Computed values

| Crystal | Space group | System | observed | Method | Remark | Result |
|---|---|---|---|---|---|---|
| LiMnAsO₄ | I4̄, #82 | (100) surface plane, film thickness 10.0 Å | - | DFT (PBE) | - | EA 4.46 eV |
| CoNi4Al2Si3 | Amm2 | Ag substituting for Ni (next to 2 Al, 6 Ni and 6 Si), 25% Ag | - | LAK | - | electronic DOS in a window of about ±0.4 eV centered on the Fermi energy 0.433 states/eV per atom |
| chalcopyrite AgAlTe₂ | - | (110) surface plane, film thickness 11.0 Å | - | HSE06@PBE | - | EA 3.77 eV |
| AgSe | C2/c | (010) surface, 8.2 Å film | - | DFT (PBEsol) | - | E_vac − EF 5.05 eV |
| Zr₂O₂TeS | P2₁, #4 | - | - | MACE-MPA-0 (machine-learned potential) | - | Voigt–Reuss–Hill shear modulus 32.44 GPa; polycrystalline Young's modulus (Hill) 88.79 GPa; highest zone-center phonon frequency of the computed cell 475.1 cm⁻¹; E_mix (ref. ZrOS and ZrOTe, both P213) 38.64 meV atom⁻¹; νH 0.369; longitudinal sound velocity vl (polycrystalline) 5.035 km/s |
| Ta2GaAg5 | P-4m2 | - | - | DFT (PBE) | - | calculated electronic band gap 0.00 eV |
| CoNiSi₄ | C2/m, #12 | - | - | DFT (PBE) | doubtful: it includes the strain energy of another functional's geometry | enthalpy of formation -0.38 eV/atom |
| AuPdSn₂ | P3̄m1, #164 | - | - | PET-OMat-S (machine-learned potential) | - | atomic volume 22.2 Å3/atom |
| GaAlAsSb | P3m1, #156 | - | - | SevenNet-l3i5 (machine-learned potential) | - | elastic stiffness coefficient c44 21.29 GPa |
| In₃Se₂S | Cm, #8 | two-dimensional structure, thickness 1 layer | - | HSE06@PBE | - | calculated direct band gap 2.484 eV |
| SrCdSnH₂ | P3m1, #156 | (112̄0) surface plane, film thickness 14.2 Å | - | DFT (PBEsol) | - | separation of the film's two opposite outermost atomic planes 13.72 Å; shortest nearest-neighbor distance 1.811 Å |
| TiPtSe₃Te | Pm, #6 | two-dimensional structure, thickness 1 layer | - | rev-vdW-DF2 | doubtful | E_vac − EF 4.99 eV |
| ScNbS₄ | P2/m, #10 | two-dimensional structure, 3L | - | PBE+D3(BJ) | - | cleavage energy 0.52 J/m2 |
| Ti₂InN₃ | P3̄m1, #164 | point defect S_N (next to 3 In and 3 Ti), 1 out of 12 | - | DFT (PBE) | - | electronic DOS in a window of about ±0.4 eV centered on the Fermi energy 0.287 states/eV per atom |
| TiNb | Cmmm, #65 | (100) surface plane, film thickness 4.9 Å | - | revPBE+SOC | - | E_vac − EF 3.37 eV |
| Au₃AgIn | P3m1, #156 | point defect In_Au⁰ (next to 3 Ag, 6 Au and 2 In), cell size N_atoms = 30 | - | DFT (r2SCAN) | - | average nearest-neighbor outward relaxation at the defect site 0.027 Å; maximum atomic displacement in the host lattice 0.140 Å |
| zinc-blende ZnSe | F-43m | - | volume 22.76 Å³/atom (diffraction) | DFT (PBE) | - | atomic volume 23.6 Å3/atom |
| Ge11AsSi4 | Cm | close pair | - | DFT (LDA) | doubtful: it includes the strain energy of another functional's geometry | pair interaction energy (negative = attractive) 0.045 eV |
| Rh2Bi | Fm-3m | neutral Rh interstitial, 24-atom cell, Rh-rich | - | SCAN | doubtful: it includes the strain energy of another functional's geometry | E_f 0.06 eV |
| NbSi2 | P3212 | neutral H interstitial, 27-atom cell, Nb-rich | - | DFT (r2SCAN) | - | E_f 0.79 eV |
| Mn2CoNi | P4/mmm | (110) surface, 4.0 Å film | - | DFT (PBEsol) | - | surface energy 2.43 J/m2 |
| TaWS4 | P-6m2 | P substituting for S (next to 3 Ta), 1 in 16 | - | PBE+D3(BJ) | - | ΔE_sub 2.20 eV |
| B₄AlSb₃As₂ | Imm2, #44 | - | - | PET-OMAD-S (machine-learned potential) | - | Voigt–Reuss–Hill shear modulus 61.01 GPa; polycrystalline Young's modulus (Hill) 151.3 GPa; highest zone-center phonon frequency of the computed cell 645.1 cm⁻¹; E_mix (ref. B₄AlSb₅ and B₄AlAs₅, both Cm) 21.12 meV atom⁻¹; νH 0.240; empirically estimated Vickers hardness 9.213 GPa |
| Au₂AgSn₃ | P6̄m2, #187 | - | - | DFT (r2SCAN) | - | enthalpy of formation -0.07 eV/atom |